Simulation summary

Stillinger-Weber (force field) gives Zn₂Cd₂S₂SeTe (space group P4̄) (periodic 2/2 multilayer) a B0 of 66 GPa.
PET-OMat-S (machine-learned potential) predicts that LiSmTeSe (space group R3m) (periodic 1/1 multilayer) has a B0 of 35 GPa.
SevenNet-0 (machine-learned potential) gives Er2B3C2 (space group Cmmm) a B0 of 131 GPa.
r2SCAN gives InN (space group F-43m) a B0 of 140 GPa. In experiments on InN (wurtzite, P63mc), the bulk modulus is 126 GPa.
CHGNet 0.3.0 (machine-learned potential) gives B4 MgS a B0 of 42 GPa. Experiment gives MgS (Fm-3m) a bulk modulus of 78.9 GPa.
PET-OMat-S (machine-learned potential) predicts that Cu₃Ni₃Sn₂ (space group P3̄m1) (periodic 2/2 multilayer) has a B0 of 133 GPa.
MACE-MPA-0+D3(BJ) (machine-learned potential) predicts that InGaAs₂ (space group P3m1) (periodic 1/1 multilayer) has a B0 of 58 GPa.
MACE-MPA-0 (machine-learned potential) predicts that BaSrMg₂Co₂Ga₄ (space group P4/mmm) (periodic 1/1 multilayer) has a B0 of 56 GPa.
EAM (force field) gives MoW (space group P4/mmm) (3 + 3 superlattice) a B0 of 289 GPa.
MACE-MPA-0 (machine-learned potential) predicts that Ba₂Zn₄Si₃Ge (space group Amm2) has a B0 of 56 GPa.
PET-MAD-S 1.6 (machine-learned potential) gives In2Se2TeS (space group C2/m) (2 + 2 superlattice) a B0 of 32 GPa.
PET-OMAD-S (machine-learned potential) gives Zr₂TeSe (space group Pmc2₁) (periodic 1/1 multilayer) a B0 of 97 GPa.
SevenNet-0+D3(BJ) (machine-learned potential) gives AgGaSe₂ (space group P4̄m2) a B0 of 53 GPa. Experimentally, AgGaSe2 (chalcopyrite, I-42d) has a bulk modulus of 59.8 GPa.
SevenNet-0 (machine-learned potential) predicts that SrNiRuSiGe (space group Imm2) (periodic 1/1 multilayer) has a B0 of 65 GPa.
MACE-MPA-0 (machine-learned potential) predicts that Ba2ZrNbO6 (space group P4/mmm) (1 + 1 superlattice) has a B0 of 149 GPa.
SevenNet-l3i5+D3(BJ) (machine-learned potential) gives GaVO4 (space group I-4) a B0 of 9 GPa.
PET-OMat-S (machine-learned potential) gives HfTiCo2Pd2In2 (space group P4/nmm) (2 + 2 superlattice) a B0 of 142 GPa.
MACE-MPA-0 (machine-learned potential) gives Lu₂NiIrAl₄ (space group C2/m) (periodic 2/2 multilayer) a B0 of 105 GPa.
PBEsol gives Ni₂BC (space group Amm2) (periodic 1/1 multilayer) a B0 of 270 GPa.
PBEsol predicts that Zr₂Fe₃W (space group R3̄m) has a B0 of 204 GPa.
PET-OMAD-S (machine-learned potential) gives ZrTaC₂ (space group R3̄m) (periodic 2/2 multilayer) a B0 of 257 GPa.
PBEsol predicts that α-W has a B0 of 324 GPa. When it is measured, the bulk modulus is 311 GPa (bcc).
PET-OMat-S (machine-learned potential) predicts that Be₄IrAl (space group F4̄3m) has a B0 of 191 GPa.
r2SCAN predicts that MgTaPtAu (space group P4mm) (periodic 3/3 multilayer) has a B0 of 155 GPa.
PET-MAD-S 1.6 (machine-learned potential) predicts that Sr2AgHgBi2 (space group P3m1) (2 + 2 superlattice) has a B0 of 36 GPa.
r2SCAN predicts that CdHgTe2 (space group P3m1) (2 + 2 superlattice) has a B0 of 40 GPa.
MACE-MPA-0 (machine-learned potential) predicts that CrRu2ZnGa (space group Pmmn) (2 + 2 superlattice) has a B0 of 183 GPa.
Stillinger-Weber (force field) predicts that Hg₂ZnCdS₄ (space group Pm) (periodic 2/2 multilayer) has a B0 of 70 GPa.
PET-OMat-S (machine-learned potential) gives Mo₆RhGa (space group Pm3̄) a B0 of 226 GPa.
MEAM (force field) gives MnFeCo (space group Cmme) (periodic 2/2 multilayer) a B0 of 177 GPa.
MACE-MPA-0 (machine-learned potential) predicts that WMnO₄ (space group Cmcm) (remark: not the ground state) has a B0 of 35 GPa. As measured, WMnO4 (P2/c) has a bulk modulus of 131 GPa (single crystal, high-pressure single-crystal diffraction of Macavei and Schulz).
SevenNet-l3i5 (machine-learned potential) predicts that Ge₂HfZrO₆ (space group Pm) (periodic 1/1 multilayer) has a B0 of 104 GPa.